Simulation summary

## Mo6Co7 (space group R-3m)
DFT-PBEsol results
volume: 12 Å^3/atom
measured: volume = 12.90 Å³/atom (diffraction)

## Ti3NbC2N2 (space group R3m)
r2SCAN+D3(BJ)+SOC results
remark: doubtful: it includes the strain energy of another functional's geometry
ΔEf: -1.4 eV atom⁻¹

## Mn2IrCo2PdGa2 (space group P-4m2)
PBEsol+DMFT results
max. long-lived d moment (PM state): 3.674 Bohr magnetons
max. d-shell μ_inst: 3.816 Bohr magnetons

## Ni3PdPt4Pb4 (space group I4mm), +3% biaxial strain in the (100) plane, other dimensions held
BLYP results
average DOS within approximately ±0.4 eV of the Fermi level: 0.926 states/eV per atom

## Ba2LaTaO6 (space group C2/m), -0.5% uniaxial strain along [100]
CHGNet 0.3.0 (machine-learned potential) results
ΔE vs. the undeformed cell: 0.126 meV per atom
σ (uniaxial, tension positive): -0.517 GPa

## C16H14IN3S2 (space group P1), at 6 GPa
rVV10 results
remark: doubtful
hole effective mass (harmonic mean over directions): 4.917 m0

## Sc3Ru2Ga (space group P4/mmm), +2% biaxial strain in the (001) plane
r2SCAN+D3(BJ)-ATM results
theoretical electronic band gap: 0.0 eV

## MnCo3Pd (space group Imm2)
DFT-PBEsol results
remark: doubtful
magnetic moment: 0.5 μ_B/atom

## orthorhombic zinc silicon nitride, +5.4% shear strain between [100] and [010]
v2-sregTM results
median optical transition energy: 8.747 eV

## CuZnTe2 (space group P3m1)
DFT-PBEsol results
average DOS within approximately ±0.2 eV of the Fermi level: 0.486 states/eV per atom
mean carrier speed at the Fermi energy: 4.829 10⁵ m/s

## Fe5BPb2 (space group I4/mcm)
PET-OMat-S (machine-learned potential) results
ΔEf: 0.3 eV atom⁻¹

## Ga4Al2P3As3 (space group Pm)
PET-OMat-S (machine-learned potential) results
VRH shear modulus G: 42.92 GPa
Young's modulus (Voigt–Reuss–Hill average): 106.6 GPa
Poisson's ratio (Voigt–Reuss–Hill average): 0.242
empirically predicted hardness HV: 6.480 GPa
longitudinal wave velocity of the polycrystalline aggregate: 5.584 km s⁻¹
polycrystalline shear wave velocity: 3.256 km s⁻¹

## ordered Sc0.2Al0.8N (space group Immm)
MGGAC results
hole effective mass (harmonic mean over directions): 0.518 m0
median optical transition energy: 9.719 eV

## Pd6NiAg (space group P4/mmm), +1% uniaxial strain along [001]
WC results
remark: doubtful
magnetic moment: 0.2 μ_B/atom

## BaRhSi (space group P213), -1% biaxial strain in the (110) plane
DFT (r2SCAN) results
theoretical electronic band gap: 0.0 eV

## CdCoF5 (space group Immm), +1.2% shear strain between [010] and [001]
vdW-DF-cx results
magnetic moment: 0.5 μ_B/atom

## Hf2Co (space group I4/mcm), on the lattice of Ta2Co
DFT (LDA) results
average DOS within approximately ±0.2 eV of the Fermi level: 1.201 states/eV per atom

## ZrRu8 (space group I4/mmm)
DFT-PBEsol results
volume: 14 Å^3/atom

## GdBi2O4Cl (space group P4/mmm), -3% biaxial strain in the (001) plane, other dimensions held
DFT-PBEsol results
largest local spin magnetic moment μ_spin: 6.802 Bohr magnetons
ΔE vs. the undeformed cell: 26.41 meV per atom
average in-plane stress (tensile positive): -9.080 GPa

## Nb4GaC2 (space group R-3m)
DFT-PBEsol results
remark: without LO-TO splitting
ω_max(Γ): 648 cm-1

## Cu2HgSiS4 (space group I-42m)
DFT-PBEsol results
ΔEf: -0.5 eV atom⁻¹

## ordered CaGe2Se1.5S1.5 (space group P2/m), on the lattice of Ca2Sn4Se3S3
hybrid DFT (HSE06) results
me*: 0.24 m0

## Sr2Mn4GaSi3 (space group Amm2)
DFT (r2SCAN) results
magnetic moment: 1.0 μ_B/atom

## GeBiTe3 (space group R-3), on the lattice of GeSbTe3
rev-vdW-DF2 results
remark: doubtful: the gap is so narrow that the bands may be crossed or inverted
theoretical lowest direct bandgap: 0.114 eV

## Na2NbVS4 (space group P-6m2)
DFT-PBEsol results
theoretical electronic band gap: 0.3 eV

## cubic cesium lead chloride
DFT-PBEsol results
theoretical lowest direct bandgap: 1.843 eV

## ZrScZn4 (space group P63mc)
DFT-PBEsol results
volume: 16 Å^3/atom

## Ba2Se3 (space group P-1)
DFT (LDA) results
VRH shear modulus G: 11.70 GPa
Young's modulus (Voigt–Reuss–Hill average): 32.07 GPa
Poisson's ratio (Voigt–Reuss–Hill average): 0.370
longitudinal wave velocity of the polycrystalline aggregate: 3.247 km s⁻¹
polycrystalline shear wave velocity: 1.475 km s⁻¹

## ordered TiGa0.75Al0.25 (space group Pmm2)
DFT (r2SCAN) results
density ρ: 5.553 g/cm³
average nearest-neighbour interatomic distance: 2.601 Å
a-axis lattice constant: 3.097 Å
b: 4.014 Å
cell parameter along the c axis: 10.29 Å
⟨dNN⟩ (Ti site, 7-fold coordination): 2.758 Å

## L21 FeCo2Ge, +1% biaxial strain in the (001) plane
mBEEF results
volume: 12 Å^3/atom

## Co3CuAl3 (space group R3m)
PET-OMat-S (machine-learned potential) results
volume: 13 Å^3/atom

## Ba2FePbO6 (space group Fm-3m), at 12 GPa
HSE12s results
remark: not the ground state
theoretical electronic band gap: 0.0 eV